DFT results

PBE run on YLaAl2O6 (P21/c) finished: theoretical electronic band gap = 3.40 eV
r²SCAN run on cubic perovskite CaVO3 finished: D(E) averaged from about 0.2 eV below to about 0.2 eV above E_F = 0.290 states/eV per atom, spin polarization ratio near the Fermi energy = 75.30 %, highest spin magnetic moment among all atomic sites = 0.954 μ_B
r²SCAN run on fluorite-type PtGa2 finished: incompressibility = 134 GPa
PBEsol run on TiW (P4/mmm) finished: D(E) averaged from about 0.2 eV below to about 0.2 eV above E_F = 1.249 states/eV per atom, avg. Fermi velocity v_F = 3.760 10⁵ m/s, spin polarization ratio near the Fermi energy = -1.60 %, highest spin magnetic moment among all atomic sites = 0.098 μ_B
MACE-MPA-0 (machine-learned potential) run on silver tantalate (R-3c) finished: average volume per atom = 12.5 Å^3/atom; vs observed: AgTaO3 (R3c): volume 12.10 Å³/atom (diffraction)
MACE-MPA-0 (machine-learned potential) run on Sr3Ti2SnO9 (P-3m1) finished: polycrystalline shear modulus in the Voigt-Reuss-Hill approximation = 95.80 GPa, Hill-averaged Young's modulus = 239.9 GPa, Poisson's ratio ν_H in the Hill approximation = 0.252, aggregate compressional wave velocity V_P = 7.315 km s⁻¹, shear sound speed (polycrystalline) = 4.212 km s⁻¹, θ_D from elastic constants = 596.3 K
r2SCAN+SOC run on PbZnTe2 (I4/mcm), at 8 GPa finished: average volume per atom = 25.0 Å^3/atom
rVV10 run on GeBiSbS4 (R3m) finished: formation energy from the elements = -0.39 eV atom⁻¹
GLLB-SC run on CaMgPBr (R3m) finished: harmonic average of the effective mass of holes over crystal directions = 0.632 mₑ
PET-OMat-S+D3(BJ) (machine-learned potential) run on TaNb2BiO10 (P-4) finished: wavenumber of the lowest-lying optical phonon at the Brillouin zone centre (negative if imaginary) = 47.96 1/cm
PBE run on Ru3Rh (P-6m2) (remark: without LO-TO splitting) finished: maximum zone-center phonon frequency (no LO-TO splitting) = 256 1/cm
MACE-MPA-0 (machine-learned potential) run on magnesium dititanate (Pmmn) finished: average volume per atom = 12.6 Å^3/atom; vs observed: MgTi2O5 (Cmcm): volume 11.37 Å³/atom (diffraction)
PBEsol run on cadmium germanium diarsenide (Aem2) finished: average volume per atom = 25.2 Å^3/atom
PBEsol run on Cs3MgCl5 (I4/mcm) finished: mass density = 3.261 g/cm^3, mean nearest-neighbour distance = 2.829 angstrom, cell length a = 9.103 angstrom, c-axis length = 14.76 angstrom, avg. NN distance at the Mg site (4 neighbors) = 2.321 angstrom
PBE0@PBE run on Mg2ZnO3 (P-3m1), +2.4% biaxial strain in the (0001) plane, other dimensions held finished: theoretical minimum direct band gap = 5.270 eV
PBEsol run on CdZnIn4O8 (F-43m) (remark: doubtful) finished: ε_∞ (isotropic average) = 4.927, n_∞ (orientational average) = 2.220